Simulation summary

DFT (r2SCAN) gives Pd5La (P6/mmm, no. 191) a volume of 18 Å³/atom. When it is measured, the volume is 17.97 Å³/atom (diffraction).

DFT (r2SCAN) predicts that CuSrBaSi (Amm2, no. 38) has a bulk modulus of 30 GPa.

r2SCAN+rVV10 gives the (100) GaLa surface (C2/m, no. 12) a work function of 2.7 eV.

hybrid DFT (HSE06) gives Cu7KS4 (P1, no. 1) a calculated band gap of 1.5 eV.

r2SCAN+rVV10 gives CdBiCsTe3 (Cmcm, no. 63) a shear modulus of 14 GPa and a Young's modulus of 34 GPa.

RPBE gives the (51-1) Al3Fe8 surface (C2/m, no. 12) (slab: large) an adsorption energy of COOH by RPBE of -0.99 eV, an adsorption energy of HCOO by RPBE of -1.35 eV and an adsorption energy of COOH less that of HCOO by RPBE of 0.361 eV.

DFT (r2SCAN) gives the (110) surface of Ca2AlTiSi2O9F (P1) a surface energy of 1.0 J/m2.

DFT (r2SCAN) gives ZrTaCN (P4/mmm) a net magnetic moment of 0.0 μB/atom.

the study of adsorption in HSE06+D4 (starting from r2SCAN's structures) gives the (10-10) Hf3GaN2 surface (P63/mmc, no. 194) an adsorption energy of H by HSE06+D4 of -0.72 eV.

DFT (r2SCAN) predicts that Zr4CuS8 (F-43m, no. 216) has a density of 4.02 g/cm³, an energy above competing phases of -4 meV/atom, a cohesive energy of 5.53 eV/atom and a states at Fermi level of 0.28 per eV per atom.

hybrid DFT (HSE06) gives MoSb3C8N8H20F24 (P1) a calculated band gap of 2.3 eV.

r2SCAN+DMFT at 600 K with a fixed double counting, paramagnetic predicts that Co5Fe6Mn (Cmmm, no. 65) (double counting: fixed, kelvin: 600) has a paramagnet's gap by DMFT of 0.0 eV, a paramagnet's largest lasting local moment along one axis by DMFT of 2.26 μB and a largest instantaneous local moment along one axis by DMFT of 2.70 μB.

vdW-DF-cx predicts that GeMoO2 (Cmce, no. 64) has a formation energy of -1.1 eV/atom.

hybrid DFT (HSE06) gives SnRb2O3 (Cmcm, no. 63) a calculated least direct gap of 3.94 eV, a calculated band gap with spin-orbit coupling of 3.94 eV, a density of 4.84 g/cm³ and an energy above competing phases of -39 meV/atom.

DFT (r2SCAN) gives orthorhombic PuBaO3 a formation energy of -3.3 eV/atom. Measurements on PuBaO3 (Pnma) find a formation enthalpy of -1661 kJ/mol, or -3.443 eV per atom (a second-law value, by Knudsen-cell mass spectrometry).

r2SCAN+rVV10 predicts that Na2Te2O7 (Imma, no. 74) has a formation energy of -1.4 eV/atom.

DFT (r2SCAN) gives the (001) Os2Ta2Tb surface (I4/mmm, no. 139) a surface energy of 1.8 J/m2.

RPBE predicts that the (001) Bi2Ni2CoS2 surface (C2/m, no. 12) has an adsorption energy of O by RPBE of 1.761 eV, an adsorption energy of OOH by RPBE of 3.96 eV and an adsorption energy of O less that of OOH by RPBE of -2.20 eV.

r2SCAN+D4 predicts that BiSb3Te6 (R3m, no. 160) has a net magnetic moment of 0.0 μB/atom.

HSE06, as a correction to r2SCAN+rVV10 gives the (11-20) SnIn2Br6 surface (R3, no. 146) an ionisation energy by HSE06 of 6.85 eV and an electron affinity by HSE06 at the most stable face of 3.90 eV.

GW (G0W0 from r2SCAN) gives Nb2TaO7F (Cmmm, no. 65) (start: r²SCAN) a calculated band gap of 3.4 eV.

DFT (r2SCAN) predicts that SrY2Se4 (Pnma) has a shear modulus of 28 GPa and a Young's modulus of 72 GPa.

r2SCAN+rVV10 gives the (001) ordered Sc2Te2.5S0.5 surface (C2/m, no. 12) a work function of 5.4 eV.

DFT (r2SCAN) predicts that tetragonal LaVO4 (I41/amd) has an electronic permittivity by r2SCAN of 3.91.

DFT (r2SCAN) gives Y2FeGe4 (P21) a mean energy of a set of vacancies of 1.16 eV.

DFT (r2SCAN) gives the (012) surface of MnCo3B4 (Pm) a surface energy of 2.0 J/m2.

revTPSS predicts that a F_i center in Pt6Mg2B (P4/mmm, no. 123) has a binding energy of one added F atom of 1.50 eV, a volume that one added F atom takes up of 8.3 Å³ and a change of the cell's net moment with one F atom added of 0.00 μB.

DFT (r2SCAN) predicts that AlNbHf2 (Cmcm, no. 63) has a formation energy of -0.2 eV/atom.

r2SCAN+U+rVV10 gives NiLi2O3 (C2/m, no. 12) a shear modulus of 96 GPa and a Young's modulus of 233 GPa.

DFT (r2SCAN) gives NiZr4P (P4/mcc, no. 124) a density of 6.78 g/cm³, an energy above competing phases of 84 meV/atom, a cohesive energy of 5.83 eV/atom and a states at Fermi level of 0.84 per eV per atom.

hybrid DFT (HSE06) predicts that InZnAsTe (Pmn21, no. 31) has a calculated band gap of 1.2 eV.

DFT (r2SCAN) predicts that the (100) HfBiSrKO6 surface (F-43m, no. 216) (remark: may be polar) has a surface energy of 1.1 J/m2.